First-principles data

Within DFT (r2SCAN), Gd2HgO4 [#12] is found to have a mean atomic volume of 15 Å3/atom. In the lab, Sm3Ru2Ge2 (Pbcm) shows a volume of 21.26 Å³/atom (diffraction). Within DFT (r2SCAN), Sm3Ru2Ge2 [#57] is found to have a mean atomic volume of 21 Å3/atom. In the lab, Sr2Mn2O5 (Pbam) shows a volume of 12.58 Å³/atom (diffraction). Within r2SCAN+U, Sr2Mn2O5 [#123] is found to have a mean atomic volume of 13 Å3/atom. Within DFT (r2SCAN), Zr2IrGa8 [P4/mmm] is found to have a mean atomic volume of 17 Å3/atom.